DFT results

DFT-PBEsol run on wurtzite LiCl finished: elastic modulus C33 = 33.79 GPa, elastic modulus C44 = 7.93 GPa
DFT-r2SCAN run on Pt₆AgIn [P4/mmm, No. 123], +2% equibiaxial strain in (110), other strain components zero finished: calculated bandgap energy = 0.00 eV
DFT-PBEsol run on LiTaO₃ [Cmcm, No. 63] finished: mean atomic volume = 14.0 Å³/atom [experiment: LiTaO3 (R3c): volume = 10.56 Å³/atom (diffraction)]
DFT-PBEsol run on Ga₂AlAs₃ [P3m1, No. 156], +3% equibiaxial strain in (0001), other strain components zero finished: lowest ω_opt(Γ) (< 0 if imaginary) = 55.65 cm-1
LAK run on ordered HfS₁.₅Se₀.₅ [Imm2, No. 44], in the Mo₂S₃Se lattice finished: calculated bandgap energy = 0.00 eV
DFT-PBE run on ScGaInAlO₆ [Cm, No. 8], uniaxially strained by +1.6% along [010] (remark: doubtful) finished: direction-averaged hole mass m_h (harmonic mean) = 1.996 m_e
MACE-MPA-0 (machine-learned potential) run on MnB₂ [P6/mmm, No. 191], ε_biax = -2.4% in the (112̄0) plane (remark: not the ground state) finished: lowest ω_opt(Γ) (< 0 if imaginary) = 388.7 cm-1
EAM (force field) run on Au₃Fe [C2/m, No. 12] finished: G_H = 42.70 GPa, isotropic Young's modulus in the Voigt–Reuss–Hill (VRH) scheme = 118.5 GPa, Poisson's ratio (Voigt–Reuss–Hill average) = 0.388, isotropic aggregate V_P = 3.664 km/s, S-wave velocity of the polycrystalline material = 1.570 km/s, elastic Debye temperature θ_D = 211.8 K